First-principles data

| Crystal | Space group | Case | Functional | Remark | Result | measured |
|---|---|---|---|---|---|---|
| Ti2CCl2 MXene | - | - | rVV10 | - | calculated band gap 0.00 eV | - |
| TiZrVSe6 | R3 | - | r2SCAN+rVV10 | - | calculated band gap 0.00 eV | - |
| orthorhombic Hg3MoN4 | Pmn2_1, no. 31 | - | optB86b-vdW | - | electron band mass 1.28 m₀ | - |
| trigonal BaCaAg2As2 | P-3m1, no. 164 | - | PET-MAD-S 1.6 (machine-learned potential) | without LO-TO splitting | highest optical phonon frequency at Γ 196 cm-1 | - |
| CdAl2O4 | Pnma | - | optB86b-vdW | doubtful: it includes the strain energy of another functional's geometry | formation energy -2.64 eV atom⁻¹ | CdAl2O4 (cubic): formation enthalpy = -1916.9 kJ/mol, or -2.8382 eV/atom (298 K) |
| Ga2AsSb | P4/nmm | - | DFT-r2SCAN | - | V/N 21.9 Å³ per atom | - |
| hexagonal TiBC | P6_3/mmc, no. 194 | - | DFT-PBEsol | - | C33 323.9 GPa; C44 171.9 GPa; isotropically averaged Drude plasma energy 6.976 eV; unscreened plasma energy in the basal plane 6.779 eV; free-carrier plasma energy in the c direction 7.354 eV; mean ρ_0 × λ over crystal directions 5.779 10⁻¹⁶ Ω m² | - |
| rhombohedral InAsO3 | R3m, no. 160 | - | DFT-r2SCAN | - | formation energy -1.55 eV atom⁻¹ | - |
| cubic Cs2LiTlCl6 | Fm-3m, no. 225 | - | DFT-HSE06 | - | V/N 28.9 Å³ per atom | - |
| cubic K2PdH6 | Fm-3m, no. 225 | - | PET-OMAD-S (machine-learned potential) | - | bulk modulus K 16 GPa | - |
| NbCo3Al2 | P4/mmm | - | DFT-r2SCAN | - | V/N 12.1 Å³ per atom | - |
| rhombohedral SrNiF6 | R-3m, no. 166 | at a pressure of 4 GPa | DFT-HSE06 | - | unit-cell parameter a 7.013 angstrom; cell length c 6.578 angstrom; calculated density 4.628 g cm⁻³; nearest-neighbor distance averaged over all atoms 1.866 angstrom; shortest Ni–neighbor distance in the first coordination shell 1.756 angstrom; maximum first-shell Ni–neighbour separation r_max 1.756 angstrom | SrNiF6 (R-3m) at ambient pressure: a = 7.074, c = 6.656 Å (diffraction) |
| rhombohedral YGaCO | R-3m, no. 166 | - | MACE-MPA-0 (machine-learned potential) | - | V/N 13.7 Å³ per atom | - |
| hexagonal Zr2AuC | P6_3/mmc, no. 194 | - | TM | - | formation energy -0.70 eV atom⁻¹ | - |
| orthorhombic CsRb3TeHI | Imm2, no. 44 | strained +3% in shear between [100] and [010] | DFT-PBEsol | without LO-TO splitting | highest optical phonon frequency at Γ 698 cm-1 | - |
| tetragonal CoAlGe | P4/nmm, no. 129 | - | DFT (LDA) | - | density of states within about 0.2 eV of the Fermi energy 0.551 states/eV per atom; spin polarization near E_F 9.55 %; largest single-site spin moment (m_max) 0.371 μB | - |